DFT results

1. Mn6VO8 [P-42m]: r²SCAN+U volume 13.8 Å³/atom
2. CuSi2O5 [Imm2, #44]: r²SCAN+D4 energy of formation -2.40 eV/atom
3. Ba2VSb2 [Ibam]: r²SCAN+rVV10 volume 36.0 Å³/atom
4. CsKCaSi4 [P2_1/m, #11]: DFT-r2SCAN energy of formation -0.24 eV/atom
5. NiMn2(BO3)2 [P2_12_12, #18]: r²SCAN+U lead of parallel spins over the best other order -12 meV per magnetic atom
6. ScMnSb2 [P-3m1, #164]: DFT-r2SCAN density 6.00 g/cm³, energy above competing phases 49 meV/atom, cohesive energy 3.72 eV/atom, states at Fermi level 0.47 per eV per atom
7. ZnFe3O6 [R3, #146]: r²SCAN+U volume 10.0 Å³/atom
8. NiZr2S4 [Cm, #8]: r²SCAN+rVV10 net moment 0.00 μB/atom
9. Pt2BeI [P4/nmm, #129]: r²SCAN+rVV10 density 11.68 g/cm³, energy above competing phases 157 meV/atom, cohesive energy 4.72 eV/atom, states at Fermi level 0.43 per eV per atom
10. Li2Cu2HfS4 [P222, #16]: DFT-PBE volume 19.9 Å³/atom
11. BaCu2O3 [Cmmm]: r²SCAN+rVV10 Debye mean of the sound speeds 3.00 km/s, highest sound speed in any direction 6.87 km/s, lowest sound speed in any direction 1.71 km/s, acoustic impedance of a polycrystal 31.1 MRayl, least lattice thermal conductivity at 300 K by Cahill's model 0.90 W/(m K)
12. monoclinic BiMnO3 [C2/c, #15]: r²SCAN+U net moment 0.80 μB/atom; vs experiment: saturation moment per atom = 0.72 μB (monoclinic distorted perovskite, ceramic, 5 K, magnetometry)